First-principles data

HfSiGe2O8 (C2/m), C2/m order with 67% unlike pairs by GGA-PBEsol => calculated E_gap 2.25 eV
ZnY₂Pd₃ (#123), (001) biaxial strain, ε = +1% by HSE => calculated E_gap 0.00 eV
C₂H₈N₄O₃ (#14) by DSH => calculated E_gap 9.41 eV
θ-Al₂Cu, (100) biaxial strain, ε = +1.2% by GGA-PBEsol => calculated E_gap 0.00 eV [experiment: unstrained Al2Cu (Al2Cu type, I4/mcm): band gap 0 eV (a metal, no gap)]
Cu₃PSe₄ (#31), (001) biaxial strain, ε = -3% by PBEsol+D3(BJ) => calculated E_gap 0.34 eV [experiment: unstrained Cu3PSe4 (Pmn21): band gap 1.35 eV (optical band gap)]
Mn₃Cu₂Ag₃ (#71) by r²SCAN => calculated E_gap 0.00 eV
Li₈AgAuBr₆ (#71) by HSE => calculated E_gap 1.24 eV
hcp Al by HSE => calculated E_gap 0.00 eV [experiment: Al (Fm-3m): band gap 0 eV (a metal, no gap)]